DFT results

In experiments on WSi2 (I4/mmm), the volume is 13.48 Å³/atom (diffraction). C11b tungsten silicide was studied in DFT (LDA), where its mean atomic volume equals 13.1 Å³/atom.

Within r²SCAN+rVV10, TlAlF6 (space group P21/c) is found to have a mean atomic volume of 12.7 Å³/atom.

Within DFT (r2SCAN), TmRh6P4 (space group No. 174) is found to have a mean atomic volume of 14.2 Å³/atom.

Within HSE06+D3, KLiNb2O6 (space group No. 99) is found to have a mean atomic volume of 12.4 Å³/atom.

RbTl3O2F4 (space group No. 26) was studied in r²SCAN+rVV10, where its mean atomic volume equals 16.8 Å³/atom.

Ba2CeO4 (space group No. 55) was studied in DFT-PBEsol, where its mean atomic volume equals 18.0 Å³/atom.

When LaFeGe3 (I4mm) is measured, the volume is 19.01 Å³/atom (295 K, diffraction). LaFeGe3 (space group No. 107) was studied in DFT-PBE, where its mean atomic volume equals 19.1 Å³/atom.

Within HSE06+D3, PbSbO3Cl (space group R-3) is found to have a mean atomic volume of 19.2 Å³/atom.

Pb(AsF6)F3 (space group No. 15) was studied in DFT (r2SCAN), where its mean atomic volume equals 13.9 Å³/atom.

LiMg2In (space group Fm-3m) was studied in DFT (r2SCAN), where its mean atomic volume equals 20.5 Å³/atom.

Within DFT (r2SCAN), Ni2Cu3Zn (space group No. 99) is found to have a mean atomic volume of 11.4 Å³/atom.

MgIrSn (space group No. 216) was studied in DFT (r2SCAN), where its mean atomic volume equals 20.2 Å³/atom.

Within r²SCAN+rVV10, NaAg (space group Fd-3m) is found to have a mean atomic volume of 20.3 Å³/atom.

In experiments on CaPd5 (P6/mmm), the volume is 16.15 Å³/atom (diffraction). Within DFT (r2SCAN), CaPd5 (space group No. 123) is found to have a mean atomic volume of 16.3 Å³/atom.

Ni3CuAl4 (space group No. 229) was studied in DFT-PBE, where its mean atomic volume equals 12.4 Å³/atom.

ZrSnBr6 (space group No. 148) was studied in r²SCAN+rVV10, where its mean atomic volume equals 31.5 Å³/atom.